First-principles data

[HSE] PtNiSi (P4/nmm): calculated band-gap energy = 0.00 eV [expt.: PtNiSi (P-62m): band gap 0 eV (metallic, no gap)]
[r²SCAN] Cs2SiH6 (P-3m1): calculated band-gap energy = 2.77 eV